With r2SCAN+rVV10, we obtain for trigonal Ag2BaSe2 [#164] a density of 6.48 g/cm^3, a formation energy with respect to competing phases of 18 meV per atom and a cohesive energy per atom of 3.82 eV atom⁻¹.

Calculations on trigonal Bi2Te3 [#164] with r2SCAN+rVV10 (remark: without LO-TO splitting) yield a highest Γ-point phonon frequency of 147 cm⁻¹. Experiment gives Bi2Te3 (tetradymite, R-3m) a highest zone-centre phonon of 134 cm⁻¹ (Raman spectroscopy).

Calculations on orthorhombic CsYZnTe3 [#63] with r2SCAN+rVV10 yield a theoretical electronic band gap of 1.73 eV.

With LDA, we obtain for monoclinic BaSn(PO4)2 [#12] a magnetization M of 0.00 μ_B/atom.

With HSE06, we obtain for GaONCl4 [P1] a theoretical min. direct gap of 2.69 eV.

With r2SCAN, we obtain for orthorhombic TiNiSi [#62] a magnetization M of 0.00 μ_B/atom.

With r2SCAN+rVV10, we obtain for monoclinic SrAs3 [#12] a hyperbolic bandwidth of 0.00 eV, a chroma in the L*a*b* color space of 3, a CIELAB lightness of 69, an a* (+ red, − green) of -1, a b* of -2 and a planar-surface αs of 63 %.

Calculations on rhombohedral Li2ZrCl6 [#148] with HSE06 yield a theoretical electronic band gap of 4.89 eV.

With r2SCAN, we obtain for tetragonal TiCrH3 [#129] a magnetization M of 0.00 μ_B/atom.

Calculations on tetragonal LiMg2Ag [#123] with r2SCAN yield a formation energy from the elements of -0.15 eV atom⁻¹.

Calculations on rhombohedral AgTi2(AsO4)3 [#167] with r2SCAN with independent particles and HSE06's gap, where absorption reaches 1 per μm yield a photon energy at α = 1 × 10⁴ cm⁻¹ of 3.62 eV.

Calculations on monoclinic NbS2Br2 [#12] with r2SCAN yield an average electron effective mass of 1.27 mₑ.